First-principles data

crystal, space group, case, method, V/N [A^3/atom], measured
Cu2In2Pd2TiZr, P-4m2, -, vdW-DF3-opt2, 16.3, -
Cd2Pb2P3Sb, C2, -, DFT (LDA), 27.4, -
Hf2N6TaV3, R32, -, r²SCAN+SOC, 9.9, -
HfN2W2, Immm, -, HISS+SOC, 11.7, -
Na2SnZrSe2S2, P2/m, -, BEEF-vdW, 24.2, -
Ni2InSn, P63/mmc, -, DFT-HSE06, 15.9, -
Al3InP2Sb2, R3m, under biaxial strain of +0.5% in the (0001) plane, DFT-PBEsol, 26.1, -
cinnabar (HgS), P3221, +3% biaxial strain in the (0001) plane, HSE06+D3(BJ), 24.0, unstrained HgS (P3221): volume = 23.55 Å³/atom (diffraction)
A15 Ti3Ir, Pm-3n, -, DFT-PBEsol, 15.2, volume = 15.64 Å³/atom (diffraction)
Ag5Au, P4/mmm, -, mBEEF, 17.3, -
IrTa2, I4/mcm, -, DFT-r2SCAN, 17.3, -
IrPd3Sc4, P4/mmm, -, vdW-DF3-opt1, 17.2, -